fluorite-type LuH2 (Fm-3m) by BLYP => a 5.069 Å; vs expt.: a = 5.033 Å (cubic fluorite-type, powder)
siderite (ferrous carbonate) (R-3c, No. 167) by optB86b-vdW => a 4.688 Å, c lattice constant 15.124 Å; vs expt.: a = 4.691, c = 15.379 Å (calcite type)
CeN (Fm-3m) by r2SCAN => a 5.080 Å; vs expt.: a = 5.01 Å (NaCl type, structure type probable)
zirconium(IV) chloride (P2/c, No. 13) by MS2 => a 6.656 Å, unit-cell edge length b 7.782 Å, c lattice constant 6.286 Å, lattice angle β 107.85 °; vs expt.: a = 6.361, b = 7.407, c = 6.256 Å (X-ray diffraction, on the paper's own axes)
dirhenium heptoxide (P2_12_12_1, No. 19) by HSEsol => a 5.422 Å, unit-cell edge length b 12.593 Å, c lattice constant 15.748 Å; vs expt.: a = 5.448, b = 12.508, c = 15.196 Å (diffraction, on the paper's own axes)
MgCr2O4 (Cmcm) by PBEsol => a 2.785 Å, unit-cell edge length b 9.502 Å, c lattice constant 9.656 Å; vs expt.: a = 2.851, b = 9.489, c = 9.679 Å (powder, X-ray diffraction, on the paper's own axes)
tetragonal Mo5Si3 (I4/mcm) by LDA => a 9.555 Å, c lattice constant 4.839 Å; vs expt.: a = 9.642, c = 4.905 Å (W5Si3 type)
alpha-gadolinium metal by B3LYP => a 3.693 Å, c lattice constant 5.962 Å; vs expt.: a = 3.64 Å (hexagonal)
erbium(III) chloride (C2/m, No. 12) by BEEF-vdW => a 6.892 Å, unit-cell edge length b 11.896 Å, c lattice constant 6.643 Å, lattice angle β 110.31 °
GdPt (Pnma, No. 62) by optB88-vdW => a 7.168 Å, unit-cell edge length b 4.510 Å, c lattice constant 5.643 Å; vs expt.: a = 7.088, b = 4.499, c = 5.591 Å (polycrystal, diffraction, on the paper's own axes)
AlVTe2O8 (P2_1/c, No. 14) by optB88-vdW => a 7.939 Å, unit-cell edge length b 4.842 Å, c lattice constant 17.683 Å, lattice angle β 113.21 °; vs expt.: a = 7.935 Å (298 K, X-ray diffraction, on the paper's own axes)
eta-Ti4Ni2O by B3LYP => a 11.376 Å; vs expt.: a = 11.328 Å (diffraction)
C40 niobium disilicide (P6_222, No. 180) by r²SCAN0 => a 4.763 Å, c lattice constant 6.547 Å; vs expt.: a = 4.797 Å (hexagonal)
orthorhombic barium dihydride by rVV10 => a 6.791 Å, unit-cell edge length b 4.134 Å, c lattice constant 7.853 Å; vs expt.: a = 6.782, b = 4.16, c = 7.843 Å (orthorhombic cotunnite-type, 298 K, Pnma setting, neutron powder diffraction, on the paper's own axes)
BiMg2VO6 (Pnma) by HSEsol => a 12.135 Å, unit-cell edge length b 5.401 Å, c lattice constant 7.857 Å
cadmium silicon diphosphide chalcopyrite by vdW-DF2 => a 5.860 Å, c lattice constant 10.763 Å; vs expt.: a = 5.678, c = 10.431 Å (chalcopyrite, 298 K)
thallium selenide iodide (P4/mnc, No. 128) by rev-vdW-DF2 => a 9.202 Å, c lattice constant 9.737 Å; vs expt.: a = 9.178, c = 9.675 Å (diffraction)
half-Heusler HoNiSb by PBE+D3 => a 6.254 Å; vs expt.: a = 6.262 Å (MgAgAs type (half-Heusler))
RhSn2 (I4/mcm, No. 140) by r²SCAN+D3 => a 6.402 Å, c lattice constant 5.675 Å; vs expt.: a = 6.398, c = 5.643 Å (CuAl2 type (C16), high-temperature modification, X-ray diffraction)
LuCo3 (R-3m) by PBEsol => a 4.842 Å, c lattice constant 23.738 Å; vs expt.: a = 4.955, c = 24.101 Å (PuNi3 type, X-ray diffraction)
spinel ZFO (Fd-3m, No. 227) by PBE => a 8.493 Å; vs expt.: a = 8.42 Å (H1_1 (spinel type), diffraction)
NbF5 (C2/m) by BLYP (remark: it relaxed far from the starting structure) => a 14.933 Å, unit-cell edge length b 22.459 Å, c lattice constant 10.587 Å, lattice angle β 100.19 °; vs expt.: a = 9.486, b = 14.297, c = 4.989 Å (single crystal, 100 K, single-crystal XRD, on the paper's own axes)
cubic caesium silver bismuth chloride by optB86b-vdW => a 10.748 Å; vs expt.: a = 10.775 Å (powder X-ray diffraction at room temperature)
PtPb (P63/mmc) by LAK => a 4.494 Å, c lattice constant 5.637 Å; vs expt.: a = 4.26 Å (NiAs type)
orthorhombic zinc germanium dinitride (Pna2_1, No. 33) by SCAN => a 5.446 Å, unit-cell edge length b 6.419 Å, c lattice constant 5.187 Å; vs expt.: a = 5.467, b = 6.446, c = 5.191 Å (powder XRD, on the paper's own axes)
gold monoselenide (C2/m, No. 12) by revPBE+D3 => a 7.446 Å, unit-cell edge length b 3.738 Å, c lattice constant 6.516 Å, lattice angle β 109.81 °; vs expt.: a = 8.355, b = 3.663, c = 6.262 Å (X-ray diffraction, on the paper's own axes)
iridium sesquisulfide (Pbcn, No. 60) by revTPSS => a 8.468 Å, unit-cell edge length b 6.016 Å, c lattice constant 6.154 Å
hexagonal Sc3In (P6_3/mmc, No. 194) by RPBE => a 6.495 Å, c lattice constant 5.282 Å; vs expt.: a = 6.42, c = 5.18 Å (X-ray diffraction)
RbBa2P5O15 (Pc) by revPBE => a 9.010 Å, unit-cell edge length b 7.589 Å, c lattice constant 14.408 Å, lattice angle β 128.70 °
GdAgGe (P-62m, No. 189) by optB86b-vdW => a 7.164 Å, c lattice constant 4.223 Å; vs expt.: a = 7.154, c = 4.237 Å (single crystal, single-crystal X-ray diffraction)
rock salt rubidium fluoride (Fm-3m, No. 225) by PBEsol => a 5.609 Å; vs expt.: a = 5.652 Å (cubic NaCl)
Na6Si3OS8 (P21/c) by r²SCAN+rVV10 => a 6.743 Å, unit-cell edge length b 14.239 Å, c lattice constant 17.339 Å, lattice angle β 112.61 °